- Ge2SnTiO6 (space group Amm2): HSEsol calculated smallest direct gap 2.948 eV
- Al2PAs (space group R3m), uniaxial strain ε = -0.5% along [0001]: GGA-PBEsol calculated smallest direct gap 2.125 eV
- rocksalt MgS: GW (G0W0@PBE) calculated smallest direct gap 5.245 eV
- indium gallium arsenide InGa5As6 (space group Pmm2), +4.5% shear, axes [001] and [100]: HSE06@PBE calculated smallest direct gap 0.646 eV
- SbPO5 (space group C2/c): HSE06@PBE calculated smallest direct gap 4.941 eV
- strontium hafnium zirconium oxide Sr2HfZrO6 (space group Fm-3m): HSE06@PBE calculated smallest direct gap 5.393 eV
- In2TeSe (space group R3m): LDA (VWN) (remark: doubtful: the gap is so narrow that the bands may be crossed or inverted) calculated smallest direct gap 0.192 eV
- aluminum nitride AlN (space group F-43m): r²SCAN calculated smallest direct gap 4.895 eV [lab value: AlN (F-43m): smallest direct gap 5.93 eV (film, spectroscopic ellipsometry)]
- magnesium indium gallium oxide Mg3InGaO6 (space group R3m): mBJ calculated smallest direct gap 4.239 eV
- AlB3P4 (space group P-43m), +4.5% [111] uniaxial strain, lateral dimensions fixed: GFN1-xTB (tight binding) calculated smallest direct gap 0.252 eV
- MgCdGa2Al2O8 (space group Imm2): HSE06@PBE calculated smallest direct gap 4.483 eV
- WMoSe4 (space group P-6m2), +0.5% biaxial strain in the (0001) plane: HSE06@PBE calculated smallest direct gap 1.911 eV [lab value: unstrained WMoSe4 (alloy, P63/mmc): smallest direct gap 1.6 eV (80 K, reflectance)]